Within r2SCAN+U, Ni₃TeO₆ in P1 (remark: the magnetic order is undecided) is found to have a maximum local moment m_max of 1.72 μ_B, a μ_0M of 0.05 T and a magnetic energy difference ΔE = E_other − E_FM (lowest-energy other order) of -4 meV per magnetic atom. In the lab, Ni3TeO6 (R3) shows an ordered moment of 1.93 μB (for Ni, taken as equal on the three Ni sites, at 1.5 K, by neutron diffraction, on a powder). Within r2SCAN+U, GdScWO₆ in P3̄1c (remark: the magnetic order is undecided) is found to have a maximum local moment m_max of 6.88 μ_B, a μ_0M of 0.69 T and a magnetic energy difference ΔE = E_other − E_FM (lowest-energy other order) of -0.1 meV per magnetic atom.